We ran DFT-PBEsol on ordered Na0.5Li0.5CrF4 [Immm, no. 71] (under biaxial strain of +2.4% in the (100) plane) and found that its maximum atom-resolved spin moment is 2.329 μ_B, its E_strain is 3.902 meV per atom and its average in-plane stress (tensile positive) is 2.084 GPa.
We ran rev-vdW-DF2 on MnPS3 [C2/m, no. 12] (-3% [100] uniaxial strain) and found that its maximum atom-resolved spin moment is 4.131 μ_B, its E_strain is 5.286 meV per atom and its uniaxial stress (tension positive) is -2.784 GPa. Measurements on unstrained MnPS3 (C2/m) find an ordered moment of 4.43 μB (for Mn, by neutron diffraction).
When VCs6SiF14 [Cmmm, no. 65] is calculated with PBE+U, the maximum atom-resolved spin moment is 0.980 μ_B.
We ran DFT (LDA) on FeLiPO4 [Pnma, no. 62] (remark: not the ground state) and found that its maximum atom-resolved spin moment is 3.570 μ_B. In the lab, FeLiPO4 (Pnma) shows an ordered moment of 4.09 μB (olivine, orthorhombic, for Fe, quoted from earlier work).
When Li3SbNi2O6 [C2/m, no. 12] is calculated with DFT-r2SCAN, the maximum atom-resolved spin moment is 1.660 μ_B. As measured, Li3SbNi2O6 (C2/m) has an ordered moment of 1.62 μB (for Ni, low-temperature neutron powder diffraction).
When a two-dimensional crystal of CrAsS4 (biaxial in-plane strain ε = +1.5%) is calculated with DFT-PBEsol (remark: not the ground state), the maximum atom-resolved spin moment is 2.491 μ_B, the E_strain is 2.997 meV per atom and the mean in-plane stress (σ_xx + σ_yy)/2 (negative in compression) is 1.083 N/m.
We ran LAK on BaSr2Mn3O9 [P-3m1] (remark: not the ground state) and found that its maximum atom-resolved spin moment is 2.775 μ_B.
We ran PBE+U on Pt2Rh2Gd [Fddd, no. 70] and found that its maximum atom-resolved spin moment is 6.890 μ_B.
We ran HSE03 on VZrS4 [P-6m2, no. 187] and found that its maximum atom-resolved spin moment is 1.181 μ_B.
We ran DFT-r2SCAN on VAl2O4F [P32] and found that its maximum atom-resolved spin moment is 1.880 μ_B.
We ran DFT-r2SCAN on SnMn2O5 [Cmcm, no. 63] and found that its maximum atom-resolved spin moment is 3.710 μ_B.
We ran DFT (LDA) on HfNbTi2O8 [P422] and found that its maximum atom-resolved spin moment is 0.347 μ_B.
We ran PBE+U on MnAsO4F [Pnma] and found that its maximum atom-resolved spin moment is 3.210 μ_B.
We ran DFT-r2SCAN on rutile FeF2 and found that its maximum atom-resolved spin moment is 3.392 μ_B. In the lab, it shows an ordered moment of 4 μB (for Fe, 23 K).
When CrVO4-type VFeO4 is calculated with AM05+U (remark: not the ground state), the maximum atom-resolved spin moment is 4.273 μ_B. When VFeO4 (P-1) is measured, the ordered moment is 4.51 μB (for Fe, the largest of three sites, along the ellipse's major axis, at 2 K, by neutron diffraction).
We ran DFT-PBEsol on Os3Si [Fm-3m, no. 225] (at the lattice parameters of Mo3Si) (remark: doubtful) and found that its maximum atom-resolved spin moment is 0.000 μ_B.
When Ni2FeMgB2 [C222, no. 21] is calculated with DFT-PBE, the maximum atom-resolved spin moment is 1.420 μ_B.
When Mo2FeRbO8 [P-3m1, no. 164] is calculated with DFT-r2SCAN, the maximum atom-resolved spin moment is 4.180 μ_B. In experiments on Mo2FeRbO8 (P-3), the ordered moment is 3.9 μB (for Fe, 2 K, neutron diffraction).
When Mn2MgSe3 [Cmcm, no. 63] (under biaxial strain of +1.5% in the (001) plane) is calculated with DFT-PBE, the maximum atom-resolved spin moment is 4.044 μ_B, the E_strain is 3.217 meV per atom and the average in-plane stress (tensile positive) is 1.775 GPa.
We ran PBE+U on Zn15Cd8Gd6 [Fm-3m, no. 225] and found that its maximum atom-resolved spin moment is 6.970 μ_B.
When AlFeLa2O6 [C2/m, no. 12] is calculated with SCAN, the maximum atom-resolved spin moment is 4.114 μ_B.
When CuCsBr3 [P63/mmc, no. 194] is calculated with DFT-PBE, the maximum atom-resolved spin moment is 0.454 μ_B.
We ran DFT-PBE on Li4Nb3Mn3Te2O16 [Cm] (-1.2% uniaxial strain along [010]) (remark: not the ground state) and found that its maximum atom-resolved spin moment is 3.996 μ_B, its E_strain is 2.354 meV per atom and its uniaxial stress (tension positive) is -1.088 GPa.
We ran DFT-PBEsol on FeLi2P2S6 [P312, no. 149] and found that its maximum atom-resolved spin moment is 3.292 μ_B.
When V4La2Sr2O11 [P1, no. 1] is calculated with DFT-r2SCAN, the maximum atom-resolved spin moment is 1.760 μ_B.
When RbK2Mn3F9 [P63/mmc] is calculated with PBE+U, the maximum atom-resolved spin moment is 4.660 μ_B.
We ran PBE+U on BiNi2Li2O6 [C2221, no. 20] and found that its maximum atom-resolved spin moment is 1.750 μ_B.
We ran DFT-PBE on CoCdO2 [Cmmm, no. 65] and found that its maximum atom-resolved spin moment is 2.454 μ_B.
We ran DFT-PBE on FeBi2ScO6 [R3, no. 146] (under biaxial strain of -0.5% in the (0001) plane) and found that its maximum atom-resolved spin moment is 3.928 μ_B, its E_strain is 0.603 meV per atom and its average in-plane stress (tensile positive) is -1.251 GPa.
We ran DFT-PBEsol on HoBi [Fm-3m] (+3% shear strain between [110] and [001]) and found that its maximum atom-resolved spin moment is 3.649 μ_B and its τ is 0.105 GPa. Experimentally, HoBi (Fm-3m) has an ordered moment of 10.3 μB (for Ho, give or take 0.6, at a low temperature, by neutron diffraction, on a single crystal).
When HfTi2VO8 [P2] is calculated with DFT-PBE, the maximum atom-resolved spin moment is 0.907 μ_B.
When MnSeO4 [Cmcm, no. 63] (ferromagnetic order) is calculated with MS2, the maximum atom-resolved spin moment is 4.499 μ_B. When MnSeO4 (α, NiSO4 type, Cmcm) is measured, the ordered moment is 4.76 μB (for Mn, 5 K, neutron diffraction).